DFT results

compound, symmetry, case, functional, calculated largest Eg near the Fermi energy [eV], calculated energy gap between occupied and unoccupied states [eV], lab value
GeSi6, "R-3m, no. 166", "Sn incorporated on the Ge sublattice, site fraction 1/8", GW (G0W0 from r²SCAN), 0.883, 0.883, -
Ag2SeO3, P21/c, "Sb substituting for Se, 1 in 8", mBEEF, 1.578, 0.670, "undoped Ag2SeO3 (P21/c): band gap 3.72 eV (powder, diffuse reflectance)"